crystal & space group & case & functional & result & experimental value \\
\hline
Cs3NiO6 & #5 & - & r2SCAN+U & crystallographic density D_x 3.70 g/cm3; E_hull (compound itself excluded from the hull) 43 meV per atom & - \\
BF4Na & #82 & - & PBE & shear modulus 0.9 GPa; E-modulus 2 GPa & - \\
EuRhH3 & Pm-3m & - & r²SCAN & crystallographic density D_x 8.29 g/cm3; E_hull (compound itself excluded from the hull) -13 meV per atom; energy of cohesion 3.56 eV per atom; Fermi-level density of states 0.72 per eV per atom & - \\
F5LuZn & #13 & - & PBE & total magnetic moment per atom 0.00 μ_B/atom & - \\
LaLiO4Si & #82 & compare: mixture & BEEF-vdW against the same mixture & formation energy from competing phases (BEEF-vdW) 46 meV per atom & - \\
BaBr4K2 & #122 & - & HSEsol & computed lowest direct bandgap 5.58 eV; crystallographic density D_x 3.86 g/cm3; E_hull (compound itself excluded from the hull) 10 meV per atom & - \\
Ir6TaZr & #225 & - & r²SCAN & average volume per atom 15.1 Å3/atom & - \\
Mn4P3Rb & #123 & - & r2SCAN+rVV10 & maximum magnetic moment on an individual atom 3.71 μB; magnetization 0.00 T; energy gain of the FM state over the most stable alternative spin configuration -272 meV per magnetic atom & - \\
O5V2 & #12 & without spin polarization & r2SCAN+rVV10 & average volume per atom 13.2 Å3/atom & O5V2 (C2/m): volume = 12.42 Å³/atom (diffraction) \\
F2N3NaP2 & #146 & - & HSE06 & computed band gap 5.87 eV & - \\
Mn2MoAl & Fm-3m & - & r²SCAN & heat of formation -0.14 eV per atom & - \\
CeGaSi2 & #164 & - & r²SCAN & crystallographic density D_x 5.32 g/cm3; E_hull (compound itself excluded from the hull) 86 meV per atom; energy of cohesion 4.52 eV per atom; Fermi-level density of states 0.74 per eV per atom & - \\
phenakite-type AlGeLiO4 & - & - & r²SCAN & average volume per atom 12.0 Å3/atom & AlGeLiO4 (R-3): volume = 11.98 Å³/atom (diffraction) \\
Ba2ThHfO6 & Fm-3m & - & r²SCAN & crystallographic density D_x 7.77 g/cm3; E_hull (compound itself excluded from the hull) 60 meV per atom; energy of cohesion 6.94 eV per atom & - \\
AlBa2O6Sb & #164 & - & r2SCANh & heat of formation -2.63 eV per atom & - \\
UCoB2 & Pnma & - & r²SCAN & maximum magnetic moment on an individual atom 1.64 μB; magnetization 0.63 T; abs(P(E_F)) 57 %; energy gain of the FM state over the most stable alternative spin configuration 30 meV per magnetic atom & - \\
MgO6ScV2 & #1 & - & r2SCAN+U & maximum magnetic moment on an individual atom 1.40 μB; magnetization 0.34 T; energy gain of the FM state over the most stable alternative spin configuration 1 meV per magnetic atom & - \\
Li2Au2P2S6 & C2/m & - & optB86b-vdW & average volume per atom 20.8 Å3/atom & - \\
GdNiSi2 & #63 & - & r2SCAN+rVV10 & average volume per atom 16.2 Å3/atom & - \\
NaHg2O2Cl & Cccm & - & r2SCAN+rVV10 & computed band gap 2.22 eV & - \\
Rb2PdS6 & P42/m & - & r²SCAN & clamped-ion permittivity ε_∞ computed with the r2SCAN functional 4.97 & - \\
BCl2NaO3Zn2 & #155 & - & r2SCAN+rVV10 & average volume per atom 19.0 Å3/atom & - \\
CoGeNaO4 & #36 & - & r²SCAN & heat of formation -1.57 eV per atom & - \\
BaF6Pt & #148 & - & r2SCAN+rVV10 & crystallographic density D_x 6.72 g/cm3; E_hull (compound itself excluded from the hull) -216 meV per atom; energy of cohesion 4.42 eV per atom & - \\